First-principles data

Q: What does HISS+SOC give for Y2CoNiSe6 (R-3, #148)?
A: The computed band-gap energy is 0.00 eV.

Task: estimate the HSE06 result for CdBe2S2Se (Imm2) (+1.6% uniaxial strain along [100], other dimensions held).
Answer: computed band-gap energy 2.82 eV

Q: What does DD-RSH-CAM give for rhombohedral boron nitride (+1% biaxial strain in the (0001) plane)?
A: The computed band-gap energy is 6.37 eV.
Experimentally, unstrained BN (3-layer polytype, R3m) has an optical gap of 5.95 eV (8 K, micro-photoluminescence).

Q: What does evGW@r2SCAN give for AgPbTeF (P4/nmm, #129)?
A: The computed band-gap energy is 1.31 eV.

Task: estimate the LDA result for lanthanum nickel borocarbide (I4/mmm, #139).
Answer: computed band-gap energy 0.00 eV

Task: estimate the r²SCAN result for Mg3Cd2O5 (C2/m).
Answer: computed band-gap energy 2.11 eV

Q: What does LAK give for RbCdYBr6 (P312, #149)?
A: The computed band-gap energy is 4.08 eV.

Q: What does HSE06 give for ordered K0.5Na0.5H2N (Pm, #6)?
A: The computed band-gap energy is 3.20 eV.

Q: What does rVV10 give for bismuth sulfoiodide (C2/m, #12)?
A: The computed band-gap energy is 1.28 eV.
Experimentally, BiSI (Pnma) has a band gap of 1.5 eV (powder, room-temperature diffuse reflectance).

Task: estimate the PBE0-1/3 result for BAl2N3 (Cc, #9).
Answer: computed band-gap energy 5.59 eV

Task: estimate the HSE06 result for HfZr2BC (C2/c, #15).
Answer: computed band-gap energy 0.00 eV

Task: estimate the r²SCAN result for SrGeSSe (P4/mmm).
Answer: computed band-gap energy 0.79 eV

Q: What does rSCAN give for Ta3Cu (Cmmm, #65)?
A: The computed band-gap energy is 0.00 eV.

Task: estimate the DD-r2SCANH result for PdF2-type magnesium fluoride (at 8 GPa).
Answer: computed band-gap energy 13.79 eV
Measurements on MgF2 (P42/mnm) at ambient pressure find a band gap of 12.4 eV (reflectance).

Task: estimate the HSE06 result for InAuNiSn (P3m1, #156) (+0.75% biaxial strain in the (11-20) plane).
Answer: computed band-gap energy 0.00 eV

Task: estimate the r2SCAN+SOC result for BaRh2O6 (P-31m, #162).
Answer: computed band-gap energy 0.00 eV

Q: What does r²SCAN give for Cu2MgSiO4 (C2/m, #12)?
A: The computed band-gap energy is 1.72 eV.

Task: estimate the HLE17 result for YGaF6 (R-3) (on the lattice of InGaF6).
Answer: computed band-gap energy 8.51 eV

Task: estimate the DD-RSH-CAM result for NaO2Cl (C2/c, #15).
Answer: computed band-gap energy 7.27 eV

Q: What does HSE06 give for magnesium selenide (R3m, #160)?
A: The computed band-gap energy is 3.63 eV.
As measured, MgSe (zinc blende, F-43m) has a band gap of 4.05 eV (300 K).

Task: estimate the SOGGA result for Ag3NbSe2Te2 (Cmm2, #35).
Answer: computed band-gap energy 1.06 eV

Q: What does DD-r2SCANH give for CsZn4P2As (P4/mmm, #123)?
A: The computed band-gap energy is 1.01 eV.

Task: estimate the HSE06 result for ordered GaP0.125As0.75Sb0.125 (R3m, #160) (on the lattice of Al8PAs6Sb).
Answer: computed band-gap energy 0.46 eV

Q: What does HSE06 give for Ga3AlN4 (I-42m)?
A: The computed band-gap energy is 3.63 eV.
Measurements on Al0.25Ga0.75N (alloy) find an optical gap of 4.2 eV (film, nanostructure, 10 K, approximate absorption edge, waveguide layer in GaN quantum dot heterostructure, photoluminescence excitation).

Task: estimate the r²SCAN result for CsYIn2I6 (R3, #146).
Answer: computed band-gap energy 2.57 eV

Q: What does GW (G0W0@r2SCAN) give for ordered In0.2Al0.8N (I-4, #82)?
A: The computed band-gap energy is 4.38 eV.
In experiments on In0.2Al0.8N (alloy, P63mc), the band gap is 4.24 eV (film, along c, 300 K, spectroscopic ellipsometry).

Task: estimate the HSE06+D3(BJ) result for Zn6Te5S (Cm, #8) (+2% biaxial strain in the (001) plane, other dimensions held).
Answer: computed band-gap energy 1.26 eV

Task: estimate the HSEsol result for silver hexathiohypodiphosphate (Imm2, #44) (on the lattice of Ag2AsS3) (remark: doubtful: it relaxed to a cell whose proportions differ from the given one's by over 8%).
Answer: computed band-gap energy 0.00 eV

Task: estimate the r²SCAN result for ZrIn3 (I4/mmm, #139).
Answer: computed band-gap energy 0.00 eV

Q: What does HISS give for ordered PtSe0.75S0.25 (I-42m, #121)?
A: The computed band-gap energy is 1.91 eV.

Task: estimate the WC result for Sn2SeS3 (R-3m) (+2.4% biaxial strain in the (0001) plane).
Answer: computed band-gap energy 0.67 eV

Task: estimate the HSE06 result for MoCu2Al (P2/m, #10).
Answer: computed band-gap energy 0.00 eV